First-principles data

[PET-OMAD-S (machine-learned potential)] Sn4Cu2In [No. 166]: volume per atom = 22.4 Å³ per atom
[vdW-DF-cx] LaBr2 [No. 160], +2.4% equibiaxial strain in (0001): volume per atom = 33.8 Å³ per atom; vs expt.: unstrained LaBr2 (P63/mmc): volume 33.71 Å³/atom (diffraction)
[DFT (LDA)] LiPbF3 [R3m]: volume per atom = 11.4 Å³ per atom
[r2SCAN+SOC] Mo4Ta [No. 139]: volume per atom = 16.1 Å³ per atom
[vdW-DF2] scheelite ZrGeO4: volume per atom = 11.3 Å³ per atom; vs expt.: volume 10.41 Å³/atom (diffraction)
[LC-ωPBE] ScLuSe2O6F2 [No. 6]: volume per atom = 15.2 Å³ per atom
[SevenNet-0 (machine-learned potential)] SrRhGe3 [I4mm], at 2.5 GPa: volume per atom = 20.1 Å³ per atom
[DFT-r2SCAN] ordered Cd0.25Zn0.75S0.5Se0.5 [No. 38]: volume per atom = 22.5 Å³ per atom